DFT results

InAsO3 (space group Pnma) was studied in DFT-HSE06, where its calculated band gap equals 3.33 eV.
Within DFT-HSE06, Na2EuGeS4 (space group I-42m) is found to have a calculated band gap of 2.60 eV.
Within G0W0 with spin-orbit coupling, CdGaAlSe4 (space group I-4) is found to have a calculated band gap of 2.95 eV.
Within r2SCAN+rVV10, Pb3CdSe4 (space group R-3m) is found to have a calculated band gap of 0.74 eV.
BaCaTi2O6 (space group Amm2) was studied in DFT-r2SCAN, where its calculated band gap equals 2.51 eV.
GaSiO3 (space group C2/c) was studied in DFT-r2SCAN, where its calculated band gap equals 3.53 eV.
Within DFT-r2SCAN, Cs2GeTe4 (space group Pnma) is found to have a calculated band gap of 0.73 eV.
Within DFT-r2SCAN, zinc polonide (space group F-43m) (remark: without spin-orbit coupling) is found to have a calculated band gap of 0.14 eV.
Er3GaS6 (space group Cmc21) was studied in DFT-r2SCAN (remark: 4f levels left out), where its calculated band gap equals 2.50 eV. In experiments on it, the band gap is 3.08 eV (powder, optical absorption edge).
Sr2Cu2ZrSe5 (space group C2/m) was studied in DD-RSH-CAM with spin-orbit coupling, where its calculated band gap equals 0.72 eV.
tetragonal dimagnesium cobalt pentahydride was studied in DFT-HSE06, where its calculated band gap equals 1.32 eV. As measured, it has a band gap of 2.0 eV (empty Mg p-states to valence band edge, X-ray absorption and emission).
ordered ZrSn0.125Si0.875 (space group P-1) was studied in DFT-r2SCAN, where its calculated band gap equals 0.00 eV.